Computed values

| crystal | symmetry | system | theory | remark | result | experimental value |
|---|---|---|---|---|---|---|
| Os3Si4As3 | Im-3m | - | r2SCAN+rVV10 | - | incompressibility 201 GPa | - |
| alpha-formamidinium tin iodide | Amm2, #38 | - | HSE06 | - | theoretical energy gap 1.06 eV | - |
| UPdGe | Pnma, #62 | - | r2SCAN | - | largest local moment 2.38 Bohr magnetons; Js 0.00 T; spin polarization ratio at the Fermi energy (absolute value) 0.0 %; energy by which FM order is favored over the best competing order -56 meV per magnetic atom | - |
| K2AuBr4 | P4/mmm | - | r2SCAN | - | formation energy from the elements -1.23 eV per atom | - |
| phosphorus oxynitride (PON) | Cc, #9 | - | r2SCAN | - | atomic volume 11.8 A^3/atom | - |
| Li₂AuTaTe₄ | I222, #23 | - | r2SCAN+rVV10 | - | energy cost of exfoliation per unit area (ΔE_exf) 17.7 meV Å⁻² | - |
| NaFe₂Pd₃ | P6/mmm, #191 | - | r2SCAN | - | net magnetization 1.26 Bohr magnetons per atom | - |
| ordered Hg₀.₂Cd₀.₈ | P-3m1, #164 | - | r2SCAN | - | net magnetization 0.00 Bohr magnetons per atom | - |
| C₅H₇S₂Cl | P2₁/m, #11 | - | r2SCAN | - | high-frequency dielectric constant 3.43 | - |
| Li3NiCu5Ge3 | P3m1 | - | r2SCAN | - | atomic volume 12.2 A^3/atom | - |
| EuNiIn₂ | Cmcm, #63 | - | PBE | - | density 8.10 g/cc; energy relative to competing phases -2 meV atom⁻¹; E_coh 3.23 eV per atom; electronic density of states at the Fermi level N(EF) 0.83 per eV per atom | - |
| aluminum arsenide (AlAs) | Pbam, #55 | - | r2SCAN+rVV10 | - | atomic volume 23.2 A^3/atom | AlAs (F-43m): volume = 22.67 Å³/atom (diffraction) |
| Li2MnO2 | P-3m1 | - | r2SCAN | - | theoretical energy gap 2.95 eV | - |
| K₂MgZnP₂ | P-4m2, #115 | - | HSEsol | - | net magnetization 0.00 Bohr magnetons per atom | - |
| TlCoF6 | I4/m | - | r2SCAN+U | - | density 4.98 g/cc; energy relative to competing phases 45 meV atom⁻¹ | - |
| Sc₂CrFeSi₂ | P2₁/m, #11 | - | r2SCAN | - | net magnetization 0.00 Bohr magnetons per atom | - |
| Ba₂MgSb₂ | Ibam, #72 | - | r2SCAN+rVV10 | - | formation energy from the elements -1.16 eV per atom | - |
| CaMgMnN₂ | P-3m1, #164 | element: Mn | PBEsol+U+V | - | mean U_LR 6.10 eV; linear-response inter-site V averaged over the ligands 0.70 eV; PBEsol+U+V d-orbital weight at the VBM 24 % | - |
| barium cuprate (BaCuO₂) | Cmcm, #63 | - | r2SCAN | - | net magnetization 0.00 Bohr magnetons per atom | - |
| RbB2O3F | P-3 | - | r2SCAN | - | atomic volume 12.8 A^3/atom | - |
| SrCaTiO₄ | Ama2, #40 | - | G0W0 with the Bethe-Salpeter equation (from r2SCAN) | estimated for the indirect exciton, with the direct one at 5.55 eV | theoretical optical bandgap at the G0W0/BSE level 5.44 eV | - |
| CaGe₃Se₄ | Pm, #6 | - | r2SCAN | the crystal is unstable | energy to release solid Se 0.28 eV per Se atom | - |
| Heusler Ni₂NbSn | - | - | r2SCAN | - | dissimilarity of the filled nickel d states to those of copper 0.75 eV | - |
| AlCr₃O₆ | P2, #3 | - | r2SCAN+U | - | theoretical direct band gap 3.19 eV | - |